Calculations on the Pd_Ga defect in Ga2Te5 (I4/m, tetragonal) (1 in 8) with HSE06 hybrid DFT yield a computed largest E_g near the Fermi energy of 0.956 eV and a computed E_gap (HOMO-LUMO) of 0.000 eV. Experiment gives Ga2Te5 (I4/m) a smallest direct gap of 1.36 eV (film, optical absorption corrected for scattering).
With DFT (PBEsol), we obtain for Sn substituting for Mg in Mg4Pd3In (P4/mmm) (1 in 16) a ΔE_sub of 0.20 eV.
Calculations on Zr2AgIn (P4/mmm) with mBEEF yield an electronic DOS in a window of about ±0.4 eV centered on the Fermi energy of 0.765 states/eV per atom.
Calculations on the In_i⁰ defect in InYAl2N4 (P3m1, trigonal) (under +3% of biaxial strain in the (0001) plane (on the ordered crystal's own axes), 32-atom cell, from the pure elements) with OFR2 (remark: doubtful: it includes the strain energy of another functional's geometry) yield a formation energy E_f of 4.02 eV.
Calculations on a 2D sheet of SnPt2S2Se4 (C2/m, monoclinic) (1 layer) with HSE06+D3 yield an IP of 6.51 eV.
Calculations on BaSnCuSe3 (010) (P21/m, monoclinic) (8.3 Å film) with r2SCAN meta-GGA yield a mean nearest-neighbour (NN) spacing of 2.609 angstrom, a geometric slab thickness excluding atomic radii of 6.357 angstrom and a smallest interatomic separation of 2.370 angstrom.
With AM05, we obtain for the Ba_Na defect in NaC (Immm, orthorhombic) (1 in 16) (remark: doubtful: it includes the strain energy of another functional's geometry) a ΔE_sub of 0.73 eV.
Calculations on a neutral Ga-on-Sb antisite in RbGaSbH (P3m1) (36-atom cell, from the pure elements) with PET-OMat-S (machine-learned potential) yield a formation energy E_f of 1.38 eV.